First-principles data

Compound, Space group, System, expt., Functional, Remark, Result
ThAsS, "P4/nmm, #129", "V(S)^0, 24-atom host supercell, chemical potentials taken from the elemental phases", -, PET-MAD-S 1.6 (machine-learned potential), -, defect formation enthalpy ΔHf 5.9 eV
BaZrO3, I4/mcm, "Re substituting for Zr, 1 in 6", -, DFT (PBEsol), -, substitutional energy 6.4 eV
InB2P2As, P3m1, -, -, SCAN+rVV10, -, density of electronic states g(E) within roughly 0.2 eV on either side of the Fermi level 0.112 states/eV per atom
CdSnZn2Te4 (100) surface, "C2/m, #12", t_film = 20.5 Å, -, optPBE-vdW, -, electron work function 4.7 eV
MgPbSnSe3, "P3m1, #156", "Ga(Sn), substitution level 1/4", -, AK13, "doubtful: the moment doesn't fit the electron count, so bands are partly filled on this k-mesh", net μ_spin per cell 0.888 μB; highest spin moment of any atom 0.228 μB
Pd4AuSn (100) surface, "C2/m, #12", t_film = 8.4 Å, -, r2SCAN+SOC, doubtful: it includes the strain energy of another functional's geometry, surface energy per unit area 1.5 J/m²
sodium trifluorocuprate (001) surface, "Pnma, #62", t_film = 8.1 Å, -, hybrid DFT (HSE06), doubtful: two programs disagree under PBEsol, magnetic moment per atom 0.2 Bohr magnetons per atom
Ba3Pt4Sn4, I-43m, -, -, PET-OMAD-S (machine-learned potential), -, bulk modulus 69 GPa
InBP2, "P3m1, #156", "Fe(In) (site 1 of 2), substitution level 1/8", -, TASK, -, density of electronic states g(E) within roughly 0.4 eV on either side of the Fermi level 0.140 states/eV per atom
UFe2Si2, "I4/mmm, #139", -, a = 3.945 Å, DFT (PBEsol), -, lattice parameter a 3.903 angstrom; lattice parameter c 9.153 angstrom
V4Cr2Mn3, "P-3m1, #164", -, -, PET-OMat-S (machine-learned potential), -, lowest zone-center optical phonon frequency (negative if imaginary) 179.8 cm-1
BaLa2Se3 (10-10) surface, "P-3m1, #164", t_film = 3.8 Å, -, AM05, -, density of electronic states g(E) within roughly 0.2 eV on either side of the Fermi level 0.833 states/eV per atom
YCo2BGe, "I4mm, #107", -, -, r2SCAN+rVV10, -, heat of formation -0.5 eV/atom
NbMoSe3Te, "P-3m1, #164", "Bi(Se) (site 3 of 3), substitution level 1/18", -, r2SCAN+rVV10, -, lattice parameter a 3.451 angstrom; lattice parameter c 26.63 angstrom; mean distance between the dopant and its 3 nearest neighbours 2.870 angstrom; relative variation of the volume per atom 0.844 %
Sc4Pt2Zn, "R-3m, #166", "Zr(Sc) (11-fold site), substitution level 1/16", -, BEEF-vdW, -, substitutional energy 0.6 eV
Zr6GaBi2, "P-62m, #189", -, -, DFT (PBEsol), -, lowest zone-center optical phonon frequency (negative if imaginary) 79.33 cm-1
MgYAu2, "Fm-3m, #225", "In(Au), substitution level 1/16", -, DFT (r2SCAN), -, substitutional energy 0.7 eV
Ca2Au3Zn4Sn, "C222, #21", "Ni(Au) (8-fold site), substitution level 1/9", -, r2SCAN+rVV10, -, substitutional energy 0.6 eV
ZrPdIn5, "P4/mmm, #123", -, -, PET-MAD-S 1.6 (machine-learned potential), -, stiffness matrix element C44 22.54 GPa; Voigt-Reuss-Hill Poisson ratio ν_VRH 0.365
Bi2Si2O7 (110) surface, "C2/m, #12", t_film = 5.6 Å, -, hybrid DFT (HSE06), -, surface energy per unit area 0.6 J/m²
Ga8As3Sb5, Amm2, "neutral Ga-on-As antisite (site 2 of 2), 32-atom cell, from the pure elements", -, hybrid DFT (HSE06), doubtful: it includes the strain energy of another functional's geometry, defect formation enthalpy ΔHf 2.2 eV
GaAl4BN6, P3, "C substituting for N (site 1 of 4), 1 in 18", -, WC, -, net μ_spin per cell 1 μB; highest spin moment of any atom 0.260 μB
Ti2Pt3S5Se5, "Cm, #8", "atomically thin sheet, 1-layer slab", -, rVV10, doubtful, valence band maximum below the vacuum level 5.9 eV
AgCrTe2 (10-10) surface, "R-3m, #166", t_film = 3.4 Å, -, DFT (r2SCAN), -, mean nearest-neighbour distance 2.628 angstrom; film thickness (nucleus to nucleus) 4.226 angstrom; minimum nearest-neighbour distance 2.597 angstrom